DFT results

According to rVV10, monoclinic OsIrS4 (space group P2/m, #10) (at the lattice parameters of OsIrSe4) has a computed band gap of 0.0 eV.

According to DFT (PBE), Ba2ZrTiO6 (space group P4/mmm) (at 8 GPa) has a computed band gap of 2.3 eV. When Ba2ZrTiO6 (alloy, Pm-3m) at ambient pressure is measured, the band gap is 3.3 eV (diffuse reflectance).

At the HSE06@PBE level, wurtzite AlP shows a computed band gap of 2.7 eV. In the lab, AlP (phase not stated) shows a band gap of 2.45 eV (approximate).

At the WC level, tetragonal CaSnO3 (space group P4mm, #99) shows a computed band gap of 1.8 eV. Experimentally, CaSnO3 (Pnma) has a band gap of 4.6 eV (powder, diffuse reflectance).

According to HSE06@PBE, monoclinic Al4Te2SeS (space group Pm, #6) has a computed band gap of 1.6 eV.

According to DFT (PBEsol), antifluorite Na2O has a computed band gap of 1.9 eV.

At the DFT (LDA) level, orthorhombic Ga6NP5 (space group C222, #21) (under biaxial strain of +2.4% in the (001) plane) shows a computed band gap of 0.5 eV.

According to hybrid DFT (HSE06), a two-dimensional crystal of Zr4Se4TeS3 has a computed band gap of 1.0 eV.